Calculated properties

[DFT-r2SCAN] Lu₃Pt₂Ga₉ (space group Immm, No. 71): net moment = 0.00 μB/atom
[r2SCAN+U] BaCuCdF₇ (space group P2₁/c, No. 14): net moment = 0.00 μB/atom
[DFT-r2SCAN] Mg(OH)F (magnesium hydroxide fluoride) (space group Pnma, No. 62): net moment = 0.00 μB/atom
[DFT-r2SCAN] CeZr₇O₁₆ (space group P-4m2, No. 115): net moment = 0.00 μB/atom
[DFT-r2SCAN] MgZr₂Cd (space group P4mm, No. 99) (remark: the magnetic order is undecided): net moment = 0.03 μB/atom
[DFT-r2SCAN] SrCaYBiO₆ (space group P-1, No. 2): net moment = 0.00 μB/atom
[DFT-r2SCAN] La₂Al₁₇ (space group R-3m, No. 166): net moment = 0.00 μB/atom
[DFT-r2SCAN] Sc₂V₃Si₄ (space group P2₁/c, No. 14): net moment = 0.00 μB/atom
[DFT-HSE06] Sr₂Cu₂ZrSe₅ (space group C2/m, No. 12): net moment = 0.00 μB/atom
[DFT-r2SCAN] CaMg8Cu4 (space group I4/mmm): net moment = 0.00 μB/atom
[DFT-HSE06] CuMgInTe3 (space group Cm): net moment = 0.00 μB/atom
[DFT-r2SCAN] Ta₃GaC (space group Cmcm, No. 63): net moment = 0.00 μB/atom
[DFT-r2SCAN] Th₃OsPt₂ (space group Pnma, No. 62): net moment = 0.00 μB/atom
[DFT-r2SCAN] Pd₃Ge₂ (space group Cmcm, No. 63): net moment = 0.00 μB/atom
[r2SCAN+U+rVV10] Ba₂CuO₂I (space group P2₁/m, No. 11): net moment = 0.00 μB/atom
[DFT-r2SCAN] C38-type manganese aluminum germanide: net moment = 0.79 μB/atom; vs observed: net moment 0.567 μB/atom (extrapolated to 0 K, by magnetisation measurements, on a single crystal)
[r2SCAN+U] momoiite (Mn₃V₂Si₃O₁₂) (remark: the magnetic order is undecided): net moment = 0.95 μB/atom
[DFT-r2SCAN] Cu2HgSiTe3Se (space group Cm): net moment = 0.00 μB/atom
[r2SCAN+rVV10] Pr3Mg2Zn9 (space group Immm) (remark: 4f moments left out): net moment = 0.00 μB/atom
[DFT-r2SCAN] LiCu2Ge (space group Fm-3m): net moment = 0.00 μB/atom
[DFT-r2SCAN] Co₅Ni₃Al₁₈ (space group Cm, No. 8): net moment = 0.00 μB/atom
[DFT-r2SCAN] LiCa₃Ni (space group Pnma, No. 62): net moment = 0.00 μB/atom
[r2SCAN+U] FeVMoO₇ (space group P-1, No. 2): net moment = 0.00 μB/atom
[DFT-r2SCAN] KInCr₂O₈ (space group R-3, No. 148): net moment = 0.00 μB/atom